Calculated properties

Crystal	Symmetry	experiment	Method	Remark	Result
Ba2MnO4F2·H2O	P-421m	-	r²SCAN+U	the magnetic order is undecided	magnetization M 0.0 μ_B/atom
VReCl6	R3	-	r²SCAN+rVV10	-	energy above the convex hull of competing phases 25 meV per atom
NiHoSb	#216	band gap 0.15 eV (thermal activation gap)	DFT (PBE)	4f levels left out	calculated bandgap energy 0.3 eV
orthorhombic YLaO3	#62	-	HSE06 hybrid DFT	-	calculated minimum direct band gap 6.33 eV
Ta2SeS3	#187	-	r²SCAN+rVV10	-	formation energy -1.1 eV atom⁻¹
Ga5Mn2	#127	-	DFT (PBE)	-	formation energy -0.1 eV atom⁻¹
NaMnFeOsO6	R3	-	r2SCAN meta-GGA	-	magnetization M 0.6 μ_B/atom
Pd3Rb8Sb8	#12	-	r²SCAN+rVV10	-	volume per atom 36 Å3/atom
Al2Ta3Ti2C3	#166	-	r2SCAN meta-GGA	-	formation energy -0.7 eV atom⁻¹
ZnB2F8	#147	-	r²SCAN+rVV10	-	elastic shear modulus 17 GPa; modulus of elasticity 42 GPa
FeLiO2	#58	-	a study of an altermagnet's splitting in HSE06 (with r²SCAN+U's k-mesh correction)	-	mean altermagnetic spin-splitting energy calculated with the HSE06 hybrid functional 0.159 eV
Rh6ZrSi4	#187	-	r2SCAN meta-GGA	-	D_calc 8.81 g/cc; cohesive energy (E_coh) 6.15 eV atom⁻¹; density of states at the Fermi energy 0.34 per eV per atom
TbLiAs	#129	-	DFT (PBE)	-	formation energy -1.0 eV atom⁻¹
In2Ca3As4	#58	In2Ca3As4 (orthorhombic): density 4.69 g/cm³ (calculated from X-ray cell)	r2SCAN meta-GGA	-	D_calc 4.63 g/cc; energy above the convex hull of competing phases -17 meV per atom; cohesive energy (E_coh) 3.54 eV atom⁻¹
NbPtGe	Pnma	-	DFT (PBE)	-	D_calc 12.25 g/cc; energy above the convex hull of competing phases -3 meV per atom; cohesive energy (E_coh) 5.96 eV atom⁻¹; density of states at the Fermi energy 0.61 per eV per atom
ZnCdCl4	#63	-	r²SCAN+rVV10	-	formation energy -1.4 eV atom⁻¹
TiCoF6	#148	-	r²SCAN+U	-	calculated E_g after Li filling 1.96 eV
KVMoF6	Pmmm	-	r²SCAN+rVV10	-	formation energy -2.9 eV atom⁻¹
Ir2MnHf	#47	-	r2SCAN meta-GGA	-	formation energy -0.8 eV atom⁻¹
Ir2CoFe	#99	-	r2SCAN meta-GGA	-	formation energy -0.1 eV atom⁻¹
FeMn2La2Ge5	#99	-	r2SCAN meta-GGA	-	D_calc 6.75 g/cc; energy above the convex hull of competing phases 87 meV per atom; cohesive energy (E_coh) 4.31 eV atom⁻¹; density of states at the Fermi energy 0.39 per eV per atom
V2Ta2BaO11	#166	-	r2SCAN meta-GGA	-	volume per atom 16 Å3/atom
NaH2F3	#63	-	DFT (PBE)	-	B_0 17 GPa
BaW3N6	P63/mcm	-	r2SCAN meta-GGA	-	volume per atom 15 Å3/atom
Hg4Cs3F13	#139	-	r2SCAN meta-GGA	-	formation energy -1.9 eV atom⁻¹
AlZn2AsN4	#82	-	r²SCANh	-	magnetization M 0.0 μ_B/atom
1T-PtS2	#164	formation enthalpy -26.7 kcal/mol, or -0.386 eV/atom (CdI2 type, 298 K)	r²SCAN+D4	-	formation energy -0.5 eV atom⁻¹
Ti2SiC	P63/mmc	-	r2SCAN meta-GGA	-	elastic shear modulus 128 GPa; modulus of elasticity 308 GPa
ZrPt2S4	#88	-	r2SCAN meta-GGA	-	magnetization M 0.0 μ_B/atom
SmTlPb2	P4/mmm	-	r2SCAN meta-GGA	4f moments left out	magnetization M 0.0 μ_B/atom
CrSrO2	#122	-	r2SCAN meta-GGA	-	magnetization M 0.0 μ_B/atom
Co6RhIr	Fm-3m	-	r2SCAN meta-GGA	-	formation energy 0.0 eV atom⁻¹